First-principles data

* trigonal ordered In0.25Ga0.5Sc0.25N (P3m1), +1% uniaxial strain along [0001], other dimensions held: HSEsol computed band gap 2.15 eV
* rhombohedral BaO8P2Sr2 (R-3m), +4.5% biaxial strain in the (0001) plane, other dimensions held: RPBE mean electron mass 0.43 m_e
* hexagonal ordered Ba0.5Sr0.5MnO3 (P-6m2): PET-OMat-S (machine-learned potential) (remark: not the ground state) elastic constant C11 143.5 GPa, elastic constant C12 58.88 GPa, elastic constant C13 25.48 GPa, elastic constant C33 250.5 GPa, elastic constant C44 -11.62 GPa
* BeSeO4 (I-4): PBEsol static permittivity 5.0
* cubic platinum (Fm-3m): GFN1-xTB (tight binding) elastic constant C11 197.7 GPa, elastic constant C12 192.4 GPa, elastic constant C44 -33.40 GPa; vs experiment: C11 347 GPa (fcc), C12 251 GPa (cubic, single crystal, 298 K), C44 76.5 GPa (fcc)
* monoclinic ordered Al0.5Ga1.5O3 (Cm), +1.5% biaxial strain in the (001) plane, other dimensions held: HSE06@PBE computed smallest direct gap 4.254 eV; vs experiment: Al0.5Ga1.5O3 (alloy, monoclinic beta, C2/m): band gap 5.15 eV (film, XPS energy loss onset)
* t-zirconium dioxide, +3.6% uniaxial strain along [110], other dimensions held: PBEsol static permittivity 176.4; vs experiment: unstrained ZrO2 (tetragonal, P42/nmc): static permittivity 26 (ceramic, 298 K, at 100 kHz)
* HfMoSe3Te (P3m1): optB88-vdW energy of formation -0.73 eV/atom